Calculated properties

Calculations on Rh2CuAl3 (P-3m1) with PBEsol yield a calculated band gap of 0.00 eV.
With HSE06, we obtain for CsRbBr2F2 (I4mm) (at 3 GPa) a calculated smallest direct gap of 3.945 eV.
Calculations on V2Al (I4/mmm) with HSE06 yield an elastic Debye temperature of 618.7 K.
With vdW-DF2, we obtain for Hg2Cd3S4Se (R3m) a volume of 29.5 Å³/atom.
Calculations on dibarium diphosphate (C2/m) with r2SCAN yield a mean distance from the Ba site to its 6 nearest neighbours of 2.683 Å.
Calculations on 4H-germanium (P6_3/mmc) (under uniaxial strain of -2.4% in the [11-20] direction) with PET-OMat-S (machine-learned potential) yield a lowest optical phonon at the zone centre (negative if imaginary) of 45.91 cm⁻¹.
Calculations on IrPdO4 (Cmmm) ((001) in-plane biaxial strain of +1.5%) with r2SCAN yield a lowest optical phonon at the zone centre (negative if imaginary) of -63.92 cm⁻¹.
With r2SCAN, we obtain for B2Al3N3P2 (R3m) a lowest optical phonon at the zone centre (negative if imaginary) of 102.5 cm⁻¹.
With PET-OMAD-S (machine-learned potential), we obtain for Mg2AgAlTe4 (I-42m) a bulk modulus of 40 GPa.
Calculations on Sr2Ca2Cd2As2SbP (Cm) with PBEsol yield a bulk modulus of 43 GPa.
With HLE17, we obtain for K2NaH3F6 (C2/m) a mean electron mass of 0.70 m_e.
With PBEsol, we obtain for InGa3AlAs2Sb3 (Cm) (remark: without LO-TO splitting) a top optical phonon of 321 cm-1.
Calculations on LaCoZn (P-6m2) with PBEsol (remark: doubtful: the cell is unstable against strain in DFT) yield an elastic constant C11 of 98.38 GPa, an elastic constant C12 of 119.5 GPa, an elastic constant C13 of 59.23 GPa, an elastic constant C33 of 93.56 GPa and an elastic constant C44 of 24.02 GPa.
With PET-OMat-S (machine-learned potential), we obtain for Pt3Ni2Ag (P4/mmm) (remark: without LO-TO splitting) a top optical phonon of 234 cm-1.
Calculations on Mg4S2SeTe (R3m) with HSE06 yield a mean electron mass of 0.24 m_e.
With r2SCAN, we obtain for zinc germanate (I-42m) an energy of formation of -1.72 eV/atom.
In the lab, NiTe2 (P-3m1) shows a volume of 22.94 Å³/atom (diffraction). With LDA, we obtain for nickel ditelluride (Pa-3) a volume of 20.3 Å³/atom.
Calculations on ordered Si0.5Ge0.1Sn0.4 (I-4m2) (pressure: 8 GPa) with SCAN yield a calculated smallest direct gap of 0.374 eV.
With r2SCAN, we obtain for ZrTa3Ge2 (Fmm2) an energy of formation of -0.43 eV/atom.
Calculations on Mg2Cd2ZnTe5 (I-4m2) with r2SCAN (remark: without LO-TO splitting) yield a top optical phonon of 287 cm-1.
With LDA, we obtain for Ba2NCl (R-3m) a lowest optical phonon at the zone centre (negative if imaginary) of 70.41 cm⁻¹.
Calculations on AgSnI3 (P1) with TASK (remark: doubtful) yield a mean electron mass of 0.26 m_e.
With r2SCAN, we obtain for CaIrGaZn (R3m) a resistivity from phonons at 300 K (in the basal plane) of 21.18 μΩ cm, a resistivity from phonons at 300 K (along c) of 171.5 μΩ cm, an electron-phonon coupling constant λ of 0.578 and an electrons' mean free path at 300 K of 5.208 nm.
Calculations on LiAg3TiSe4 (P-43m) with PBEsol yield a hole mass (harmonic mean over directions) of 0.543 m_e, a shear modulus (Hill average) of 12.91 GPa, a Young's modulus (Hill average) of 34.51 GPa, an elastic constant C11 of 59.76 GPa and an elastic constant C12 of 22.85 GPa.
Calculations on Sr2AuSb (Fm-3m) with HSE06 yield a calculated smallest direct gap of 0.982 eV.
Calculations on Au3Zn (P6_3/mmc) with MACE-MPA-0 (machine-learned potential) yield a bulk modulus of 124 GPa.
With G0W0+BSE, we obtain for monoclinic RbCN a binding energy of the lowest direct exciton of 3.114 eV, an energy of the lowest bright exciton of 6.300 eV and a refractive index at 589 nm with excitons of 1.470.
With PBEsol, we obtain for Nb2SnSe6 (P-3m1) (remark: doubtful: it includes the strain energy of another functional's geometry) an energy of formation of -0.64 eV/atom.
With SevenNet-l3i5 (machine-learned potential), we obtain for LiHfNO (Pmmn) a volume of 10.9 Å³/atom.
With PET-OMat-S (machine-learned potential), we obtain for Fe5CoTe6 (R-3) an energy of formation of 0.06 eV/atom.
With SG4, we obtain for InGa2P3 (P3m1) ((0001) in-plane biaxial strain of +0.8%) a volume of 21.9 Å³/atom.
Calculations on Ta5Rh (P4/mmm) ((001) in-plane biaxial strain of -1%) with PBEsol (remark: without LO-TO splitting) yield a top optical phonon of 190 cm-1.